Calculated properties

Crystal & Space group & System & measured & Functional & Remark & Result \\
\hline
Ba2VCrO6 & P4/mmm & - & - & CHGNet 0.3.0 (machine-learned potential) & - & shear modulus (VRH average) 64.68 GPa; Young's modulus (Voigt–Reuss–Hill average) 166.5 GPa; stiffness matrix element C11 192.4 GPa; stiffness matrix element C12 102.7 GPa; stiffness matrix element C13 94.02 GPa; stiffness matrix element C33 209.3 GPa \\
Sc$_4$MnRu$_6$Ge$_6$ & Im-3m, #229 & - & - & PBE & - & length of lattice vector a 8.164 Å \\
Na$_3$AsS$_4$ & P-42$_1$c, #114 & ε$_{biax}$ = +2.4% in the (100) plane & - & r2SCAN & - & computed band-gap energy 1.89 eV \\
TiTaSi$_4$ & F222, #22 & - & - & PET-OMat-S (machine-learned potential) & - & volume per atom 14.5 Å³ per atom \\
wurtzite Si$_{0.5}$Ge$_{0.5}$ & P6$_3$mc, #186 & - & - & PBE & - & minimum optical phonon frequency ω$_{min}$ at the Γ point (imaginary modes negative) 71.44 cm^-1 \\
double perovskite Ca$_2$TiSiO$_6$ & - & ε$_{biax}$ = +4.5% in the (001) plane & - & r²SCAN+D3(BJ) & - & E$_{strain}$ 48.61 meV per atom; average in-plane normal stress (+ tensile, − compressive) 15.82 GPa \\
Hg2SSe & Pmc21 & - & - & Stillinger-Weber (force field) & - & energy per atom referenced to the Cm atomic arrangement -1.901 meV per atom \\
In6P5As & Pmm2 & - & - & PBE & - & computed band-gap energy 0.21 eV \\
Au$_2$Ga$_2$Se$_3$Te & P3m1, #156 & - & - & PBE+D3(BJ) & - & mass density 7.323 g/cm^3; average nearest-neighbor distance ⟨d$_{NN}$⟩ 2.574 Å; length of lattice vector a 4.394 Å; unit-cell edge length c 12.18 Å; average of the 4 shortest interatomic distances from the Au site 2.555 Å \\
Hf$_2$GeSiO$_8$ & I-4, #82 & ε$_{biax}$ = +0.8% in the (001) plane & - & PBE & - & computed smallest valence-to-conduction band gap at the same k-point 4.529 eV \\
Li$_2$PdO$_2$ & C2/m, #12 & - & Li2PdO2 (Li2CuO2 type, Immm): density = 4.85 g/cm³ (single crystal, X-ray density, single-crystal X-ray diffraction) & PBE & - & mass density 4.789 g/cm^3; average nearest-neighbor distance ⟨d$_{NN}$⟩ 1.997 Å; length of lattice vector a 4.987 Å; b lattice parameter 8.867 Å; unit-cell edge length c 4.951 Å; lattice angle β of the conventional cell 105.2 deg \\
tetragonal rutile SnO$_2$ & - & - & bulk modulus = 200 GPa (cassiterite, isothermal) & LDA & - & K$_0$ 192 GPa \\
Pb$_2$Sc$_2$Se$_5$ & P3m1, #156 & ordered, space group P3m1, 29% unlike pairs & - & PBE & doubtful: it includes the strain energy of another functional's geometry & energy measured from that of the P-3m1 ordering with an unlike-pair fraction of 29% 70.72 meV per atom \\
γ-GaSe & R3m & - & a = 3.755, c = 23.92 Å (3-layer polytype); GaSe (hexagonal): density = 5.03 g/cm³ (300 K) & PBE+D3(BJ) & - & length of lattice vector a 3.780 Å; unit-cell edge length c 23.80 Å; mass density 5.032 g/cm^3; average nearest-neighbor distance ⟨d$_{NN}$⟩ 2.467 Å; shortest Se nearest-neighbour distance 2.482 Å; maximum first-shell Se–neighbour separation r$_{max}$ 2.483 Å \\
Pb$_2$ZrTaO$_6$ & P4/mmm, #123 & ε$_{biax}$ = -2.25% in the (001) plane & - & LDA & - & average DOS within approximately ±0.2 eV of the Fermi level 0.427 states/eV per atom \\
CdF$_2$ & P4$_2$/mnm, #136 & - & CdF2 (Fm-3m): volume = 13.03 Å³/atom (diffraction) & MACE-MPA-0 (machine-learned potential) & - & volume per atom 16.3 Å³ per atom \\